As measured, C4HClN2S2 (P21/c) at ambient pressure has a volume of 16.40 Å³/atom (100 K, diffraction).
Q: What does HSE06+D3(BJ) give for C4HClN2S2 [P21/c] (at 1.5 GPa)?
A: The volume is 14.6 Å³ per atom.

Q: What does r2SCAN+rVV10 give for RuYbSe₃ [Pnma, #62] (remark: doubtful: it includes the strain energy of another functional's geometry)?
A: The energy of formation is -1.02 eV per atom.

Q: What does EAM (force field) give for Co2CuAl [P4/mmm]?
A: The volume is 12.6 Å³ per atom.

Task: estimate the HSE06+D3 result for C₆H₆IP [P2₁/m, #11].
Answer: volume 14.1 Å³ per atom

Q: What does mBJ give for BiCs₆SbSe₆ [R3m, #160]?
A: The mean electron mass is 0.80 electron masses.

Task: estimate the HSE06 result for AlIn₃GaN₅ [R3m, #160] (-2.25% [112̄0] uniaxial strain, lateral dimensions fixed).
Answer: mean distance to the nearest neighbour 2.002 Å, shortest distance from Ga to its first shell of neighbours 1.911 Å and longest distance from Ga to its first shell of neighbours 2.031 Å

Q: What does PBEsol+U give for NiCaF₆ [R3̄, #148] (+3.6% (112̄0) biaxial strain, out-of-plane dimension fixed)?
A: The energy relative to the unstrained cell is 8.536 meV/atom and the mean in-plane stress, positive in tension is 2.748 GPa.

Q: What does PBEsol give for Lu₆O₃N₂ [C2/m, #12] (remark: without LO-TO splitting)?
A: The top optical phonon is 493 cm⁻¹.